Compound & Space group & Case & measured & Theory & Remark & Result \\
\hline
trigonal In$_{2}$GaP$_{3}$ & P3m1 & neutral P vacancy defect ($\mathrm{Vac_{P}}$) (next to 1 Ga and 3 In), in-plane biaxial strain of +0.5%, (0001) orientation (pseudocubic {111}), 24-atom simulation cell, elemental phases as reference & - & DFT (PBE) & doubtful: it includes the strain energy of another functional's geometry & formation enthalpy 2.07 eV \\
delafossite CuInO2 & R-3m & (10-10) surface, 3.8 Å film & - & DFT (PBEsol) & - & E$_{surf}$ 1.31 J m⁻² \\
orthorhombic trisodium phosphide & Immm & - & Na3P (hexagonal Na3As-type, P63/mmc): bulk modulus = 26.5 GPa (powder, 300 K, XRD pressure-volume data) & revPBE+D3 & - & bulk modulus B 21 GPa \\
Ag3Zn3CdSn & Pmm2 & - & - & DFT (PBEsol) & - & electronic DOS in a window of about ±0.4 eV centered on the Fermi energy 0.301 states/eV per atom \\
(0001) trigonal Ni$_{9}$Al$_{2}$Ge surface & P$\bar{3}$m1 & 12.2-Å-thick slab & - & DFT (PBEsol) & doubtful & electronic DOS in a window of about ±0.2 eV centered on the Fermi energy 1.146 states/eV per atom; largest local magnetic moment (spin contribution) 0.001 μB; spin polarisation in the vicinity of the Fermi level -33.16 % \\
hexagonal Hf$_{3}$TaW$_{2}$N$_{6}$ & P$\bar{6}$ & - & - & DFT (PBE) & - & E$_{f}$ -1.05 eV atom⁻¹ \\
Al2GaAs3 & Imm2 & (010) surface, 6.1 Å film & - & DFT (r2SCAN) & - & E$_{surf}$ 0.93 J m⁻² \\
trigonal ordered Sn$_{0.2}$Si$_{0.8}$C & P3m1 & neutral C vacancy defect ($\mathrm{Vac_{C}}$) (site 4 of 5), 30-atom cell, chemical potentials of the pure elements & - & MACE-MPA-0+D3(BJ) (machine-learned potential) & - & formation enthalpy 3.28 eV \\
cubic Hf$_{4}$CN$_{3}$ & Pm$\bar{3}$m & P replacing C ($\mathrm{P_{C}}$), dopant: P, 12.5% & - & DFT (PBE) & - & electronic DOS in a window of about ±0.4 eV centered on the Fermi energy 0.341 states/eV per atom \\
orthorhombic Ti$_{2}$CuAl & Pmmm & neutral antisite Ti on the Cu sublattice ($\mathrm{Ti_{Cu}}$), 32-atom cell, chemical potentials of the pure elements & - & DFT (PBE) & doubtful: it includes the strain energy of another functional's geometry & formation enthalpy 1.00 eV \\
monoclinic AlB$_{3}$P$_{4}$ & C2/m & two-dimensional structure, 2-layer & - & DFT (r2SCAN) & - & E$_{vac}$ − E$_{CBM}$ 4.91 eV \\
(110) B2 nickel monoaluminide surface & Pm$\bar{3}$m & 12.3-Å-thick slab & - & DFT-LDA & doubtful: it includes the strain energy of another functional's geometry & E$_{surf}$ 2.10 J m⁻² \\
trigonal Zn$_{3}$S$_{2}$Se & P3m1 & Cl replacing Se ($\mathrm{Cl_{Se}}$) (site 1 of 2), site fraction 1/8 & - & DFT (r2SCAN) & - & substitution energy E$_{sub}$ 1.60 eV \\
LuH2 & - & (111) film, about 14 Å thick & - & DFT (PBEsol) & - & electronic DOS in a window of about ±0.2 eV centered on the Fermi energy 0.163 states/eV per atom \\
(001) monoclinic ordered Ge$_{0.25}$Si$_{0.75}$ surface & P2/m & H-capped slab of thickness 20.1 Å & - & DFT (PBEsol) & doubtful & surface formation energy with respect to the bulk and H$_{2}$ molecules 0.255 J m⁻² \\
B2 NiMn & Pm-3m & - & volume = 13.23 Å³/atom (diffraction) & PET-OMat-S (machine-learned potential) & - & average volume per atom 12.4 Å³ per atom \\
ScTaMnCo & P4mm & (110) surface, 8.6 Å film & - & DFT (r2SCAN) & doubtful & work function Φ 4.24 eV \\
trigonal rubidium hexafluorostannate(IV) & P$\bar{3}$m1 & (10$\bar{1}$0) face, 21.4-Å-thick slab & - & CHGNet 0.3.0+D3(BJ) (machine-learned potential) & - & E$_{surf}$ 0.27 J m⁻² \\
beta-zirconium monosilicide & - & - & a = 3.764, b = 9.917, c = 3.748 Å (diffraction, on the paper's own axes) & DFT (PBE) & - & a-axis lattice constant 3.779 Å; lattice constant b 9.961 Å; c-axis lattice parameter 3.765 Å \\
(100) tetragonal Cd$_{3}$F$_{2}$Br$_{4}$ surface & I4/mmm & 4.0-Å-thick slab & - & DFT-LDA & - & E$_{vac}$ − E$_{CBM}$ 4.69 eV \\
rhombohedral ZnFe$_{2}$HfO$_{6}$ & R3 & neutral Zn vacancy defect ($\mathrm{Vac_{Zn}}$), 40-atom supercell & - & DFT (PBE) & - & calculated largest eigenvalue gap in the neighborhood of the Fermi level 0.260 eV; calculated E$_{gap}$ (HOMO-LUMO) 0.260 eV \\
cubic lithium orthophosphate & P$\bar{4}$3n & Pb replacing Li ($\mathrm{Pb_{Li}}$), site fraction 1/12 & - & DFT (PBEsol) & - & total spin magnetic moment of the cell 0.999 μB; largest local magnetic moment (spin contribution) 0.348 μB \\
Li2CuMoWO8 & P1 & - & - & DFT (r2SCAN) & - & magnetic moment per atom 0.08 Bohr magnetons per atom \\
B1 indium mononitride & - & - & - & DFT (PBEsol) & doubtful & electronic DOS in a window of about ±0.4 eV centered on the Fermi energy 0.029 states/eV per atom \\